Benchmark for Li4TaN3 (Ibca)

Volume. Experiment gives 10.57 Å³/atom (diffraction). Calculations give 10.41 Å³/atom with r2SCAN.